First-principles data

Formula & Space group & System & Functional & Remark & Result & experiment \\
\hline
Al2GaScO6 & P-3m1 & - & r²SCAN & - & harmonic average of the effective mass of holes over crystal directions 0.899 m_e & - \\
rokühnite (H4FeO2Cl2) & - & - & HSEsol & - & total magnetic moment per atom 0.44 μB per atom & saturation moment per atom = 0.4722 μB (in a saturating field, 4 K, static-field magnetization) \\
CSi3 & P3m1 & - & r²SCAN & - & mass per unit volume 2.714 g/cm3; mean nearest-neighbor separation 2.044 Å; a 3.414 Å; c-axis length 11.67 Å; mean distance between the carbon site and the 4 closest atoms 2.015 Å & - \\
Ti2LaKO6 & Pmm2 & - & GGA-PBEsol & - & a 3.886 Å; lattice constant b 7.804 Å; c-axis length 3.887 Å; mass per unit volume 5.208 g/cm3; mean nearest-neighbor separation 2.088 Å; minimum distance from O to its nearest neighbors 1.903 Å & - \\
ordered In0.5Ga0.5Te & P4/mmm & - & SCAN & doubtful & mean Fermi velocity ⟨vF⟩ 8.245 10⁵ m/s & - \\
V2AgSb3 & P-4m2 & on the lattice of AgHf2Sb3 & GGA-PBE & doubtful & DOS within ~0.2 eV of EF 0.664 states/eV per atom; spin polarisation of the electronic states near the Fermi level 20.40 % & - \\
AgFeO2 & R-3m & +1.5% uniaxial strain along [1-100] & PET-OMat-S (machine-learned potential) & - & cell volume per atom 11.9 Å³ per atom & unstrained AgFeO2 (R-3m): volume = 12.39 Å³/atom (diffraction) \\
orthorhombic perovskite barium titanate & - & +3% biaxial strain in the (001) plane & GW (G0W0@PBE) & - & theoretical energy band gap 3.63 eV & unstrained BaTiO3 (tetragonal, P4mm): band gap = 3.3 eV \\
ordered AlTe0.25Se0.25S0.5 & P3m1 & +0.75% uniaxial strain along [1-100] & PBE+D3(BJ) & - & cell volume per atom 24.3 Å³ per atom & - \\
Nb4CN3 & Pm & -1% biaxial strain in the (100) plane & GGA-PBE & - & cell volume per atom 11.9 Å³ per atom & - \\
Hf2TiS3Se3 & Cm & - & r²SCAN+D3(BJ) & - & minimum distance from Hf to its nearest neighbors 2.522 Å; maximum distance from Hf to its first-shell neighbors 2.649 Å & - \\
TaNb2N3 & Immm & at 6 GPa & GGA-PBEsol & - & cell volume per atom 10.4 Å³ per atom & - \\
ordered Mg0.5Zn0.5Te & P3m1 & - & PBE+D3 & - & E_form -0.63 eV per atom & - \\
gamma′-NiFe3N & - & - & GGA-PBEsol & - & mass per unit volume 7.776 g/cm3; mean nearest-neighbor separation 2.012 Å; a 3.716 Å; mean distance between the nickel site and the 12 closest atoms 2.627 Å & a = 3.79 Å (cubic, 293 K) \\
CaZn2P2 & P-3m1 & +1% biaxial strain in the (0001) plane & LDA & - & cell volume per atom 18.3 Å³ per atom & unstrained CaZn2P2 (P-3m1): volume = 19.31 Å³/atom (diffraction) \\
ordered WSe0.25Te1.75 & Pm & - & rVV10 & - & electron effective mass m* 0.56 m_e & - \\